DFT results

TPSS run on cubic ordered Ba0.5Sr0.5TiO3 [Fm-3m], shear strain of +4.5% between the [110] and [001] directions finished: calculated direct gap Eg,dir = 1.715 eV [expt.: Ba0.5Sr0.5TiO3 (alloy, Pm-3m): smallest direct gap = 3.96 eV (film, optical transmittance)]
PBE+D3(BJ) run on rhombohedral BiSbS3 [R3m] finished: calculated direct gap Eg,dir = 0.387 eV